formula	space group	case	measured	theory	remark	formation energy per atom [eV per atom]
MgAg2ZrSe4	I-4	-	-	AM05	-	-0.71
rhombohedral MgSe4TeZn4	No. 160	-	-	MACE-MPA-0+D3(BJ) (machine-learned potential)	-	-0.67
trigonal S4Sn3Te2	No. 156	-	-	DFT (LDA)	doubtful: it includes the strain energy of another functional's geometry	-0.12
trigonal Bi2Lu3P	No. 164	-	-	DFT-HSE06	doubtful: it includes the strain energy of another functional's geometry	-1.16
rhombohedral CrFe5Pd	No. 160	-	-	SevenNet-l3i5 (machine-learned potential)	-	-0.04
chalcopyrite AgAlS2	No. 122	-	-	PET-OMAD-S (machine-learned potential)	-	-0.76
orthorhombic MoNiSi7Ti3	No. 25	-	-	vdW-DF2	doubtful: it includes the strain energy of another functional's geometry	0.12
tetragonal C2Ge3	No. 119	-	-	DFT-r2SCAN	doubtful: it includes the strain energy of another functional's geometry	0.85
orthorhombic S2SnSr	No. 38	-	-	RPA@r2SCAN	-	-1.52
orthorhombic S2Ta	No. 42	relaxed from the Fmm2 structure	S2Ta (P63/mmc): formation enthalpy -354 kJ/mol (powder, Kubaschewski's thermochemical tables)	RPA@r2SCAN	-	-1.24
rhombohedral As2BrCa4H	No. 166	-	-	rMS-RPBEl	-	-1.17
tetragonal AsLaPdRhSb	No. 129	-	-	WC	doubtful: it includes the strain energy of another functional's geometry	-0.99
tetragonal Bi3Mg4Rb	No. 123	-	-	PET-OMAD-S+D3(BJ) (machine-learned potential)	-	-0.36
SbSe2	C2/m	started as C2	-	r2SCAN+D3(BJ)	-	-0.24
orthorhombic Co6IrRu	No. 25	-	-	BEEF-vdW	doubtful: it includes the strain energy of another functional's geometry	0.12
orthorhombic Cs2O4U	No. 65	-	Cs2O4U (I4/mmm): formation enthalpy -1928 kJ/mol (298.15 K)	r2SCAN+D4	doubtful: it includes the strain energy of another functional's geometry	-2.74
tetragonal CuIn3Mn2	No. 123	-	-	DFT-PBEsol	-	0.19
Sn5Se4Te	I4/mmm	-	-	DFT-PBEsol	-	-0.40
monoclinic CoNi3TaZr	No. 8	Cm ordering, 33% unlike pairs	-	DFT-r2SCAN	-	-0.23
hexagonal CaGeMg	No. 189	-	-	r2SCAN+D3(BJ)	-	-0.66
CaPAsO6	P312	-	-	revTPSS	-	-2.08
orthorhombic Mo5Ti3	No. 65	-	-	optB88-vdW	doubtful: it includes the strain energy of another functional's geometry	-0.11
cubic CoPt7	No. 225	-	-	DFT (LDA)	doubtful: it includes the strain energy of another functional's geometry	0.01
VSn2S2Te2Se2	C2/m	-	-	rev-vdW-DF2	-	-0.36